DFT results

* Ir1 Na1 Se2 in #164: PBEsol (remark: without LO-TO splitting) top zone-centre optical mode 227 cm⁻¹
* Ba1 Mn1 O1 S1 in #11, -1% isotropic strain within the (010) plane: r²SCAN+rVV10 net magnetic moment μ 0.0 μB/atom
* magnesium metagermanate (MgGeO3) in #51: HSE06+D3(BJ) calculated E_g 3.7 eV; vs observed: MgGeO3 (Pbca): optical gap 5.68 eV (polycrystal, 295 K, diffuse reflectance)
* Al3 Ga1 Rh4 in #123: HSE06 calculated E_g 0.0 eV
* KAgAlGaS4 in I-4: LDA atomic volume 22 Å3/atom
* Ag2 Fr1 Rb1 Te2 in #164, strained +1.12% in shear between [11-20] and [1-100]: HSE06 lowest zone-center optical phonon frequency (negative if imaginary) 32.81 cm⁻¹
* Al1 B1 Ga1 P3 in #156: TASK orientationally averaged effective hole mass (harmonic average) 0.278 m_0
* Br4 Fe1 Na2 in #65: WC net magnetic moment μ 0.6 μB/atom
* Ag1 Ga1 In2 in #8, with the lattice vectors of AgIn2Sn: BEEF-vdW DOS near E_F (about ±0.2 eV) 0.447 states/eV per atom, mean Fermi speed 9.009 10⁵ m/s
* Hf1 O6 Pt1 Sr2 in #12, +3% isotropic strain within the (001) plane: r2SCAN (remark: without LO-TO splitting) top zone-centre optical mode 782 cm⁻¹
* L12 Pt3Cd, +1.6% isotropic strain within the (001) plane: r²SCAN+SOC atomic volume 16 Å3/atom
* Al1 As2 B2 Sb1 in #44: LDA DOS near E_F (about ±0.2 eV) 0.164 states/eV per atom
* Au1 Ga1 V1 in #189, with the lattice vectors of VIrGa: LAK DOS near E_F (about ±0.2 eV) 0.785 states/eV per atom, spin polarisation of the electronic states near the Fermi level 66.87 %, maximum local spin moment 2.148 μ_B
* Hg1 Mg6 S6 Se1 in #160: PBEsol orientationally averaged effective hole mass (harmonic average) 0.447 m_0, isotropic shear modulus μ (Hill approximation) 17.16 GPa, polycrystalline Young's modulus (Hill) 46.73 GPa, second-order elastic constant C11 85.49 GPa, second-order elastic constant C12 45.19 GPa
* ZrSi2C3 in Imm2: PBE0-1/3 calculated E_g 2.3 eV
* TaNiCuAl in F-43m: r2SCAN DOS near E_F (about ±0.2 eV) 0.436 states/eV per atom, mean Fermi speed 4.739 10⁵ m/s, isotropic shear modulus μ (Hill approximation) 62.07 GPa, polycrystalline Young's modulus (Hill) 168.2 GPa, second-order elastic constant C11 237.3 GPa, second-order elastic constant C12 171.2 GPa
* In1 S1 Sb3 Se3 Te2 in #8: PBEsol+D3(BJ) (remark: doubtful: it includes the strain energy of another functional's geometry) heat of formation -0.2 eV atom⁻¹
* Al1 As2 In2 N1 in #8: PET-OMAD-S (machine-learned potential) (remark: without LO-TO splitting) top zone-centre optical mode 670 cm⁻¹
* CuGeF6 in P-1, -1.5% biaxial strain in the (001) plane: PBEsol (remark: without LO-TO splitting) top zone-centre optical mode 639 cm⁻¹
* K1 Na1 P2 Zn2 in #99: LDA isotropic shear modulus μ (Hill approximation) 23.70 GPa, polycrystalline Young's modulus (Hill) 59.24 GPa, second-order elastic constant C11 110.9 GPa, second-order elastic constant C12 18.66 GPa, second-order elastic constant C13 22.34 GPa
* C5 Nb2 Si2 Ti1 in #160: PET-OMat-S (machine-learned potential) isotropic shear modulus μ (Hill approximation) 62.20 GPa, polycrystalline Young's modulus (Hill) 167.3 GPa, second-order elastic constant C11 296.5 GPa, second-order elastic constant C12 111.5 GPa, second-order elastic constant C13 120.2 GPa, second-order elastic constant C33 324.7 GPa
* Al1 B2 Ga1 Sb4 in #25: PBEsol (remark: without LO-TO splitting) top zone-centre optical mode 513 cm⁻¹
* Au1 Ti1 Zr2 in #123, (100) biaxial strain, ε_∥ = +1.6%, ε_⊥ = 0: HSE06 DOS near E_F (about ±0.2 eV) 0.621 states/eV per atom, mean Fermi speed 2.966 10⁵ m/s, elastic strain energy 8.655 meV/atom, mean in-plane stress σ_∥ (positive = tensile) 4.175 GPa
* Lu1 Sb1 Se1 in #139: PBEsol a-axis lattice constant 4.051 Å, c lattice constant 17.32 Å, ρ 8.780 g/cc, mean distance to the closest neighbouring atom 2.833 Å
* Ga2 S1 Se1 Te2 Zn1 in #1, (100) biaxial strain, ε_∥ = -3%, ε_⊥ = 0: HSE06 calculated E_g 2.3 eV
* Sc3Cu2Al in P4/mmm: PBEsol atomic volume 17 Å3/atom
* Cu1 Mo1 Ti1 in #129: PBEsol heat of formation -0.2 eV atom⁻¹
* Cl6 K3 Sc1 in #148, uniaxial strain ∥ [0001]: +2.4%: MACE-MPA-0 (machine-learned potential) elastic strain energy 0.959 meV/atom, uniaxial stress (+ tensile, − compressive) 0.403 GPa
* As2 In6 P3 Sb1 in #12: PET-OMat-S (machine-learned potential) Debye temperature Θ_D from the average sound velocity 227.7 K
* Mg2 O3 Zn1 in #71, strained +1.2% in shear between [010] and [100]: DD-RSH-CAM calculated E_g 6.4 eV
* TaMo2N3 in Amm2: PET-OMAD-S (machine-learned potential) heat of formation -0.8 eV atom⁻¹
* Br2 Cs1 K1 in #166, at 3 GPa: HSE06 volumetric change -15.08 %